DFT results

Within CHGNet 0.3.0+D3(BJ) (machine-learned potential), Ruddlesden-Popper Ba2SnO4 in I4/mmm (-1.2% biaxial strain in the (001) plane) is found to have a volume of 16.5 Å³ per atom. Experiment gives unstrained Ba2SnO4 (I4/mmm) a volume of 16.17 Å³/atom (diffraction).

MgFeCo2 in P4/mmm was studied in DFT-PBE, where its volume equals 12.7 Å³ per atom.

Within PET-OMat-S (machine-learned potential), Al7Pt3MoW in P312 is found to have a volume of 15.3 Å³ per atom.

Within DFT-PBE, Mn3CrGe4 in R3 (-2.4% axial strain in the [0001] direction) is found to have a volume of 13.4 Å³ per atom.

Hg4SeS3 in P-43m was studied in r²SCAN+rVV10, where its volume equals 26.6 Å³ per atom.

Within DFT-PBE, NiMnSb6 in C2/m is found to have a volume of 24.8 Å³ per atom.

K4PbP2 in R-3m was studied in r²SCAN+SOC, where its volume equals 37.6 Å³ per atom.

Within DFT-PBE, Ta3HfC4 in Pm-3m (biaxially strained by +2% in the (111) plane) is found to have a volume of 11.8 Å³ per atom.

orthorhombic perovskite TiBaO3 (biaxially strained by +1% in the (001) plane) was studied in MACE-MPA-0 (machine-learned potential), where its volume equals 13.7 Å³ per atom. Measurements on unstrained TiBaO3 (Amm2) find a volume of 12.87 Å³/atom (diffraction).

Within CHGNet 0.3.0 (machine-learned potential), β-Sn in I41/amd is found to have a volume of 30.1 Å³ per atom. As measured, it has a volume of 27.06 Å³/atom (298 K, diffraction).

Within DFT-r2SCAN, HfN in P63/mmc is found to have a volume of 11.5 Å³ per atom. As measured, HfN (Fm-3m) has a volume of 11.53 Å³/atom (diffraction).

Within MACE-MPA-0+D3(BJ) (machine-learned potential), Zn2MgO3 in P3m1 (P3m1 ordering, 33% unlike pairs) is found to have a volume of 12.0 Å³ per atom.

Fe3Co10Pd in P3m1 was studied in SevenNet-l3i5 (machine-learned potential), where its volume equals 10.8 Å³ per atom.

Within DFT-PBEsol, InCuAg in P3m1 is found to have a volume of 17.0 Å³ per atom.

Within PET-OMat-S (machine-learned potential), Ga3Al3As5Bi in P3m1 is found to have a volume of 25.2 Å³ per atom.

Within PET-MAD-S 1.6 (machine-learned potential), In2Li2SeS3 in C2 is found to have a volume of 23.6 Å³ per atom.

Pb4SnSSe4 in I4mm (+0.5% axial strain in the [100] direction) was studied in rev-vdW-DF2, where its volume equals 28.4 Å³ per atom.

Within DFT-r2SCAN, TiZrHfN3 in P3m1 (biaxially strained by -1.2% in the (0001) plane) is found to have a volume of 10.9 Å³ per atom.

Within DFT-PBE, Nb5C2N3 in R-3m (+3% biaxial strain in the (10-10) plane) is found to have a volume of 11.5 Å³ per atom.

Ga8Se5S3 in P3m1 (biaxially strained by -1% in the (0001) plane) was studied in PBE+D3(BJ), where its volume equals 23.1 Å³ per atom.

Within revPBE, ZnHgCdTe3 in P3m1 is found to have a volume of 35.3 Å³ per atom.

Mo2RuN3 in P-6m2 was studied in DFT-r2SCAN, where its volume equals 10.1 Å³ per atom.

ideal β-cristobalite GeO2 in Fd-3m was studied in WC, where its volume equals 21.5 Å³ per atom. In the lab, GeO2 (P42/mnm) shows a volume of 9.21 Å³/atom (diffraction).

Within PET-OMat-S (machine-learned potential), RuPbO2Se in P4/mmm (P = 15 GPa) is found to have a volume of 14.9 Å³ per atom.

Within PET-OMat-S (machine-learned potential), Ga4Fe in Im-3m is found to have a volume of 17.3 Å³ per atom.

Within MACE-MPA-0 (machine-learned potential), Pt3Ir5Mo7W in Pm (-1% axial strain in the [001] direction) is found to have a volume of 15.0 Å³ per atom.

Within PET-MAD-S 1.6 (machine-learned potential), BiLi3 in P63/mmc is found to have a volume of 20.9 Å³ per atom.

PbSiP2 in P3m1 (biaxially strained by -0.8% in the (0001) plane) was studied in SevenNet-l3i5+D3(BJ) (machine-learned potential), where its volume equals 24.5 Å³ per atom.

Within DFT-PBE, Mo2La3N3O4 in Immm is found to have a volume of 13.8 Å³ per atom.

Within SevenNet-0 (machine-learned potential), Cu2InSb in P-6m2 is found to have a volume of 19.3 Å³ per atom.

NbTaAs2O10 in Pm was studied in PET-OMat-S+D3(BJ) (machine-learned potential), where its volume equals 11.7 Å³ per atom.

MoWN2 in P3m1 (biaxially strained by -1% in the (10-10) plane) was studied in PET-MAD-S 1.6 (machine-learned potential), where its volume equals 11.7 Å³ per atom.